Formula, Symmetry, Functional, Shear modulus [GPa], Young's modulus [GPa], Poisson ratio, Density [g/cm³], Hydrostatic bulk modulus [GPa], Universal anisotropy index, lab value
ytterbium aluminum silicide YbAl2Si2, P-3m1, r2SCAN meta-GGA, 47.2, 116, 0.23, 4.68, 68.9, 0.25, -
CuScOTe, P4/nmm, r2SCAN meta-GGA, 35.4, 93.7, 0.33, 6.22, 88.6, 1.5, -
Rb3Ba2NpO6, C2/m, r2SCAN meta-GGA, 27.7, 71.6, 0.29, 5.88, 55.3, 0.69, -
holmium palladium silicide HoPd2Si2, I4/mmm, r2SCAN meta-GGA, 58.0, 153, 0.32, 8.58, 143, 0.30, -
calcium magnesium palladium germanide Ca2MgPd3Ge4, P-4m2, r2SCAN meta-GGA, 25.3, 69.1, 0.37, 6.13, 84.4, 0.50, -
thallium copper zirconium sulfide TlCuZrS3, Cmcm, r2SCAN meta-GGA, 26.9, 67.7, 0.26, 5.81, 43.2, 1.9, -
YNi2SbO6, R3, r2SCAN+U, 77.0, 201, 0.30, 6.11, 169, 0.18, -
HfTi3Zn2, P4mm, r2SCAN meta-GGA, 61.5, 158, 0.28, 7.40, 120, 2.4, -
SrTa4S8, P-1, r2SCAN+rVV10, 39.7, 98.8, 0.25, 6.79, 56.7, 2.5, -
strontium scandium oxide SrSc2O4, Pnma, r2SCAN meta-GGA, 90.2, 227, 0.26, 4.60, 155, 0.09, density = 4.59 g/cm³
Ba2ZnSbP, P21/m, r2SCAN+rVV10, 18.3, 46.6, 0.27, 4.87, 32.7, 0.74, -
Cs2K2TeO5, P42/mnm, r2SCAN meta-GGA, 18.2, 47.6, 0.30, 4.52, 39.5, 0.75, -
Zr3ZnC2, P63/mmc, r2SCAN meta-GGA, 69.0, 177, 0.28, 6.36, 133, 0.93, -
magnesium hafnium nitride MgHf5N6, C2/m, r2SCAN meta-GGA, 180, 439, 0.22, 12.2, 261, 0.12, -
Sr2Ru2O7, Fd-3m, r2SCAN meta-GGA, 87.0, 221, 0.27, 5.71, 162, 0.19, -
intermetallic Y4MnGa12, Im-3m, r2SCAN meta-GGA, 54.0, 133, 0.23, 6.57, 80.8, 0.00, -
intermetallic WCo5Ga4, P4/mmm, r2SCAN meta-GGA, 94.7, 242, 0.28, 10.5, 181, 1.0, -
uranium vanadium carbide UVC2, Pnma, r2SCAN meta-GGA, 140, 353, 0.26, 10.9, 243, 0.28, -
Mg2CuIn8, P4/mmm, r2SCAN meta-GGA, 7.9, 22.6, 0.42, 6.65, 48.9, 4.1, -
sodium rhenium bromide Na2ReBr6, R-3, r2SCAN+rVV10, 8.7, 22.0, 0.26, 4.63, 14.4, 0.68, -
Sc6C2O2N, C2/m, r2SCAN meta-GGA, 113, 272, 0.20, 3.95, 152, 0.10, -
BiGeSbO6, P312, r2SCAN meta-GGA, 74.6, 193, 0.30, 7.23, 153, 0.68, -
platinum selenide Pt3Se4, R-3m, r2SCAN+rVV10, 35.6, 91.0, 0.28, 10.7, 57.3, 1.8, -
nickel aluminum phosphide Ni7AlP2, I4/mmm, r2SCAN meta-GGA, 89.3, 234, 0.31, 7.30, 203, 0.14, -
lanthanum rhodium germanide LaRhGe3, I4mm, r2SCAN meta-GGA, 51.1, 132, 0.29, 7.69, 105, 0.03, -
Zn4B6O12Te, I-43m, r2SCAN meta-GGA, 87.9, 228, 0.30, 4.61, 190, 0.10, -
manganese palladium platinum arsenide MnPd4PtAs, P4/mmm, r2SCAN meta-GGA, 65.0, 173, 0.33, 11.4, 170, 0.23, -
chromium phosphide Cr3P, I-4, r2SCAN meta-GGA, 93.0, 217, 0.17, 6.01, 109, 0.14, density = 6.2 g/cm³ (tetragonal)
Sr3Al2SbO9, P-3m1, r2SCAN meta-GGA, 107, 265, 0.24, 5.60, 173, 0.15, -
intermetallic Ba8Pt3Cu, R-3m, r2SCAN+rVV10, 6.2, 16.2, 0.31, 5.37, 13.5, 1.5, -
Ni2SiO4, Fd-3m, r2SCAN+U, 110, 283, 0.29, 5.32, 225, 0.00, "shear modulus = 106 GPa (spinel, single crystal, 298 K), density = 5.346 g/cm³ (spinel, from X-ray cell), bulk modulus = 223 GPa (powder X-ray diffraction under hydrostatic pressure); Ni2SiO4 (olivine, Pnma): Poisson's ratio = 0.29 (single crystal, 298 K, Hill average of single-crystal constants, Brillouin scattering)"
K7(P6O18)(NO3)·H2O, P1, r2SCAN meta-GGA, 14.4, 37.0, 0.28, 2.47, 28.0, 0.34, -